First-principles data

| Compound | Space group | System | Method | Remark | Result | measured |
|---|---|---|---|---|---|---|
| C-type scandium oxide | - | on the r2SCAN structure | HISS | - | calculated band gap 6.62 eV | band gap 6.0 eV (cubic) |
| otavite (cadmium carbonate) | - | - | vdW-DF3-opt2, Reuss's bound, as under hydrostatic pressure | - | bulk modulus 94 GPa | bulk modulus 97 GPa (calcite structure, powder, 300 K, high-pressure energy-dispersive XRD) |
| barium gadolinium niobate double perovskite | I4/m | - | DFT-PBE | - | net moment 0.70 μB per atom | - |
| chromium monosilicide (CrSi) | P2$_{1}$3 | - | PBE0 | - | lattice constant a 4.654 Å | a = 4.629 Å (B20 (FeSi type), X-ray diffraction) |
| hcp cadmium | - | - | DFT-r2SCAN | - | lattice constant a 2.956 Å; lattice constant c 5.846 Å | a = 2.979, c = 5.617 Å (hexagonal close-packed) |
| rhombohedral Bi2Se3 | R-3m | - | optB86b-vdW | - | volume 28.9 Å³ per atom | volume 28.38 Å³/atom (diffraction) |
| Os$_{2}$RbO$_{6}$ beta-pyrochlore | - | - | RPBE | - | energy of formation -1.08 eV per atom | - |
| CaTi2O4-type magnesium chromite | - | - | AM05 | - | volume 9.2 Å³ per atom | MgCr2O4 (Fd-3m): volume 10.32 Å³/atom (293 K, diffraction) |
| B2 AgMg | - | - | AM05 | - | bulk modulus 71 GPa | bulk modulus 66.2 GPa (beta', single crystal, 250 K, from single-crystal elastic constants) |
| hexaindium heptasulfide (In$_{6}$S$_{7}$) | P2$_{1}$/m | - | DFT (LDA) | - | lattice constant a 8.954 Å; lattice constant b 3.838 Å; lattice constant c 16.830 Å; cell angle β 101.46 degrees | a = 9.088 Å (on the paper's own axes) |
| hematite (ferric oxide) | - | - | DFT-HSE06 | in its own antiferromagnetic order | net moment 0.00 μB per atom | saturation moment per atom 0.002 μB (α (hematite), in a saturating field, along perpendicular to [111], weak ferromagnetic moment of canted antiferromagnet) |
| perovskite potassium tantalate | - | - | DFT-PBEsol | - | lattice constant a 3.985 Å | a = 3.989 Å (perovskite) |
| CdCeCsSe$_{3}$ | Cmcm | - | DFT-PBE | - | energy of formation -1.36 eV per atom | - |
| infinite-layer NiLaO$_{2}$ | - | - | RPBE | - | lattice constant a 4.003 Å; lattice constant c 3.413 Å | a = 3.958, c = 3.363 Å (infinite-layer tetragonal, 300 K, powder XRD) |
| alpha-arsenic | - | - | AM05 | - | bulk modulus 52 GPa | bulk modulus 59 GPa |
| Mg$_{10}$Si$_{3}$O$_{18}$H$_{4}$ | Pnn2 | - | SCAN | - | calculated least direct gap 6.13 eV | - |
| ZnBr2 | I41/acd | - | DFT-PBE | it relaxed far from the starting structure | energy of formation -0.92 eV per atom | formation enthalpy -77 kcal/mol (298 K) |
| zirconium triselenide (ZrSe$_{3}$) | P2$_{1}$/m | on the r2SCAN+rVV10 structure | LC-ωPBE | - | calculated least direct gap 5.91 eV | - |
| rock-salt lithium bromide | Fm$\bar{3}$m | - | revPBE+D3 | - | bulk modulus 32 GPa | bulk modulus 26.3 GPa (4.2 K) |
| alpha-lithium nitride | - | - | HSEsol | - | calculated band gap 2.05 eV | band gap 2.2 eV (300 K) |
| antifluorite rubidium oxide | - | - | PET-OMATPES (a learned potential that was trained on r2SCAN), at its own relaxed structure and not DFT's | - | energy of formation -1.14 eV per atom | formation enthalpy -339 kJ/mol (298 K, Kubaschewski thermochemical tables) |
| Cu$_{2}$PbO$_{2}$ | C2/c | - | DFT-HSE06 | - | calculated band gap 1.83 eV | band gap 1.7 eV (powder, optical measurement) |
| CsCl-type AgLa | - | - | B3LYP | - | bulk modulus 50 GPa | bulk modulus 48.9 GPa (270 K, from measured elastic constants) |
| B2 ZnTm | - | - | DFT (LDA) | - | volume 19.8 Å³ per atom | volume 21.70 Å³/atom (diffraction) |
| orthorhombic lanthanum ferrite | Pnma | - | PBE+D3 | - | calculated least direct gap 0.66 eV | - |
| mercury indium sulfide thiospinel | - | - | revPBE+D3 | - | energy of formation -0.54 eV per atom | - |
| rock-salt lanthanum monotelluride | - | - | DFT-r2SCAN | - | bulk modulus 58 GPa | bulk modulus 60.6 GPa |
| barium zinc fluoride (BaZnF$_{4}$) | Cmc2$_{1}$ | - | r2SCANh | - | calculated band gap 6.63 eV | - |
| BiPdEr | F$\bar{4}$3m | - | r2SCAN+D3 | - | bulk modulus 95 GPa | - |
| SnBa$_{2}$CsS$_{4}$Cl | P2$_{1}$/c | - | DFT-PBE | - | lattice constant a 10.074 Å; lattice constant b 8.984 Å; lattice constant c 12.778 Å; cell angle β 91.09 degrees | - |
| chromium diantimonide (CrSb$_{2}$) | Pnnm | - | vdW-DF2 | - | spin moment of Cr 2.78 μB | ordered moment 1.94 μB (marcasite, for Cr, neutron diffraction) |
| V$_{6}$BaO$_{11}$ | P6$_{3}$/mmc | - | r2SCAN+D4 | - | bulk modulus 205 GPa | - |